{"formula": "ZnGePAs", "sg": "R3m", "case": "+2% biaxial strain in the (0001) plane", "xc": "LDA", "mean atomic volume [Å^3/atom]": 21.3}
{"formula": "tetragonal Cd2ZnSe3", "sg": "I-4m2", "xc": "PET-MAD-S 1.6 (machine-learned potential)", "mean atomic volume [Å^3/atom]": 26.7}
{"formula": "Cs2AgSbCl6 double perovskite", "sg": "Fm-3m", "xc": "BLYP", "mean atomic volume [Å^3/atom]": 34.3, "measured": "volume 30.32 Å³/atom (213 K, diffraction)"}
{"formula": "tetragonal CaCoNiAs2", "sg": "I-4m2", "case": "(110) biaxial strain, ε = +1%", "xc": "MACE-MPA-0 (machine-learned potential)", "mean atomic volume [Å^3/atom]": 16.8}
{"formula": "rhombohedral LuCuH2F2", "sg": "R3m", "xc": "PBE+D3(BJ)", "mean atomic volume [Å^3/atom]": 13.0}
{"formula": "β-GeTe", "xc": "PBE", "mean atomic volume [Å^3/atom]": 27.6, "measured": "volume 27.16 Å³/atom (diffraction)"}
{"formula": "orthorhombic TeO2", "sg": "Pmc21", "xc": "PBE+D3", "mean atomic volume [Å^3/atom]": 15.9, "measured": "TeO2 (P41212): volume 14.66 Å³/atom (diffraction)"}
{"formula": "rhodochrosite (MnCO3)", "sg": "R-3c", "xc": "PBEsol", "mean atomic volume [Å^3/atom]": 10.0, "measured": "volume 10.29 Å³/atom (295 K, diffraction)"}
{"formula": "trigonal MgZnSSe", "sg": "P3m1", "xc": "CHGNet 0.3.0+D3(BJ) (machine-learned potential)", "mean atomic volume [Å^3/atom]": 22.6}
{"formula": "monoclinic Sn2Ge3Te5", "sg": "Cm", "case": "(001) biaxial strain, ε = +0.8%", "xc": "PBE", "mean atomic volume [Å^3/atom]": 30.3}
{"formula": "tetragonal ScInAl2N4", "sg": "I-4", "case": "(001) biaxial strain, ε = -1%", "xc": "MACE-MPA-0 (machine-learned potential)", "mean atomic volume [Å^3/atom]": 12.6}
{"formula": "tetragonal PbSnO3", "sg": "P4mm", "xc": "PBE", "mean atomic volume [Å^3/atom]": 14.6, "measured": "PbSnO3 (Fd-3m): volume 15.39 Å³/atom (diffraction)"}
{"formula": "TiWRh2", "sg": "P4/mmm", "xc": "PBEsol", "mean atomic volume [Å^3/atom]": 14.4}
{"formula": "tetragonal SrZn2Ge2", "sg": "I4/mmm", "case": "at 0.5 GPa", "xc": "r2SCAN", "mean atomic volume [Å^3/atom]": 20.1}
{"formula": "hexagonal BaAuBi", "sg": "P63/mmc", "xc": "MACE-MPA-0 (machine-learned potential)", "mean atomic volume [Å^3/atom]": 33.4, "measured": "volume 31.84 Å³/atom (diffraction)"}
{"formula": "cubic Li2Ca", "sg": "Fd-3m", "xc": "vdW-DF-cx", "mean atomic volume [Å^3/atom]": 27.9, "measured": "volume 28.94 Å³/atom (diffraction)"}
{"formula": "V6BiSb", "sg": "P-6m2", "case": "+1% biaxial strain in the (11-20) plane", "xc": "PBE", "mean atomic volume [Å^3/atom]": 16.2}
{"formula": "orthorhombic WMo2VS8", "sg": "Pmm2", "xc": "rev-vdW-DF2", "mean atomic volume [Å^3/atom]": 17.6}
{"formula": "monoclinic Ta3WC4", "sg": "P2/m", "xc": "PBE", "mean atomic volume [Å^3/atom]": 10.9}
{"formula": "IrCoAgAl", "sg": "F-43m", "xc": "RPBE", "mean atomic volume [Å^3/atom]": 14.7}
{"formula": "MgPb2S2Se", "sg": "Immm", "case": "-3.6% biaxial strain in the (001) plane", "xc": "PBE", "mean atomic volume [Å^3/atom]": 23.8}
{"formula": "L1₀-ordered AuAg", "case": "(100) biaxial strain, ε = +1%", "xc": "PBEsol", "mean atomic volume [Å^3/atom]": 17.1}
{"formula": "monoclinic Na6BiSbO8", "sg": "P2", "case": "(100) biaxial strain, ε = -3%", "xc": "PBEsol", "mean atomic volume [Å^3/atom]": 12.2}
{"formula": "orthorhombic TaSi2CGe2", "sg": "Imm2", "xc": "PBEsol", "mean atomic volume [Å^3/atom]": 17.5}
{"formula": "W6CdPbSe6", "sg": "P-6", "xc": "PBE", "mean atomic volume [Å^3/atom]": 22.8}
{"formula": "orthorhombic TaVN2", "sg": "Pmm2", "case": "uniaxial [100] strain of -1%", "xc": "PET-OMAD-S (machine-learned potential)", "mean atomic volume [Å^3/atom]": 9.5}
{"formula": "hexagonal Ta4VN5", "sg": "P-6m2", "case": "(0001) biaxial strain, ε = -1.6%", "xc": "MACE-MPA-0 (machine-learned potential)", "mean atomic volume [Å^3/atom]": 10.3}
{"formula": "orthorhombic HfPtSi", "sg": "Pnma", "xc": "PET-MAD-S 1.6 (machine-learned potential)", "mean atomic volume [Å^3/atom]": 16.0, "measured": "volume 15.91 Å³/atom (diffraction)"}
{"formula": "hexagonal AlB3As4", "sg": "P-6m2", "xc": "PBE+D3(BJ)", "mean atomic volume [Å^3/atom]": 20.3}
{"formula": "Sr2CuTeO6", "sg": "I4/m", "xc": "PBEsol", "mean atomic volume [Å^3/atom]": 12.5, "measured": "volume 12.49 Å³/atom (diffraction)"}
{"formula": "tetragonal Bi2O2Se", "sg": "I4/mmm", "xc": "WC", "mean atomic volume [Å^3/atom]": 18.3, "measured": "volume 18.49 Å³/atom (diffraction)"}
{"formula": "tetragonal Yb2SO", "sg": "P4/mmm", "case": "(001) biaxial strain, ε = -2%", "xc": "MACE-MPA-0+D3(BJ) (machine-learned potential)", "mean atomic volume [Å^3/atom]": 16.9}